LaIn2 (space group Imma); r2SCAN; average volume per atom 28.4 Å3/atom
Mn2GeSe4 (space group No. 82); r2SCAN+rVV10; average volume per atom 24.6 Å3/atom; vs experimental value: Mn2GeSe4 (Pnma): volume 23.35 Å³/atom (diffraction)
Na2Cu2UTe4 (space group C2/m); r2SCAN+rVV10; average volume per atom 26.9 Å3/atom
RbTaTeO6 (space group Imma); r2SCAN; average volume per atom 15.1 Å3/atom
Rh2GeSb (space group Pmc21); r2SCAN; average volume per atom 17.0 Å3/atom
SrCsBrCl2 (space group No. 123); r2SCAN+rVV10; average volume per atom 37.5 Å3/atom
intermetallic SrNi2Cu (space group No. 166); r2SCAN; average volume per atom 18.6 Å3/atom
Li2HfB2O6 (space group No. 147); r2SCAN+rVV10; average volume per atom 10.6 Å3/atom
NiCoVS4 (space group Imma); r2SCAN; average volume per atom 15.4 Å3/atom
intermetallic Mg5Ga2 (space group No. 15); r2SCAN; average volume per atom 21.0 Å3/atom; vs experimental value: Mg5Ga2 (Ibam): volume 20.68 Å³/atom (diffraction)
potassium bismuth hydride K4BiH (space group No. 63); r2SCAN+rVV10; average volume per atom 34.4 Å3/atom
BaZr3O4F6 (space group Fm-3m); r2SCAN; average volume per atom 12.0 Å3/atom
TlPH2Se2 (space group C2/m); r2SCAN+rVV10; average volume per atom 21.3 Å3/atom
RbPbPaS4 (space group Imma); r2SCAN+rVV10; average volume per atom 30.2 Å3/atom
Hf3Mo3AsP2 (space group P-62m); r2SCAN; average volume per atom 16.1 Å3/atom
La2MoN3 (space group Immm); r2SCAN; average volume per atom 15.8 Å3/atom
intermetallic Hf2AlSn3 (space group No. 38); r2SCAN; average volume per atom 21.3 Å3/atom
chromium vanadium oxide Cr2VO6 (space group No. 60); r2SCAN+U; average volume per atom 10.2 Å3/atom
Ir3Sc3Ge2Si (space group No. 189); r2SCAN; average volume per atom 16.1 Å3/atom
nickel phosphide Ni7P4 (space group No. 187); r2SCAN; average volume per atom 11.3 Å3/atom
Ta4BAs (space group No. 124); r2SCAN; average volume per atom 15.1 Å3/atom
calcium lanthanum plutonium oxide CaLaPuO6 (space group No. 163); r2SCAN+U; average volume per atom 15.6 Å3/atom
lanthanum bismuth selenide LaBiSe3 (space group No. 63); r2SCAN+rVV10; average volume per atom 28.4 Å3/atom
rubidium lanthanum fluoride Rb2LaF6 (space group No. 189); r2SCAN; average volume per atom 17.9 Å3/atom
Np2H2SeS (space group No. 164); r2SCAN; average volume per atom 17.3 Å3/atom
C7H8N2 (space group No. 82); r2SCAN+rVV10; average volume per atom 8.9 Å3/atom
intermetallic SrCu2Sn2 (space group No. 139); r2SCAN; average volume per atom 22.5 Å3/atom
AgMnS2 (space group P-1); r2SCAN; average volume per atom 18.7 Å3/atom
intermetallic Sr2Pt4ZnGa3 (space group No. 115); r2SCAN; average volume per atom 19.7 Å3/atom
lithium lead neptunium bromide LiPbNpBr6 (space group No. 163); r2SCAN+rVV10; average volume per atom 32.0 Å3/atom
barium tin tantalum oxide Ba3SnTa2O9 (space group No. 164); r2SCAN; average volume per atom 15.4 Å3/atom
cesium gold zinc oxide Cs2AuZnO (space group No. 11); r2SCAN+rVV10; average volume per atom 27.7 Å3/atom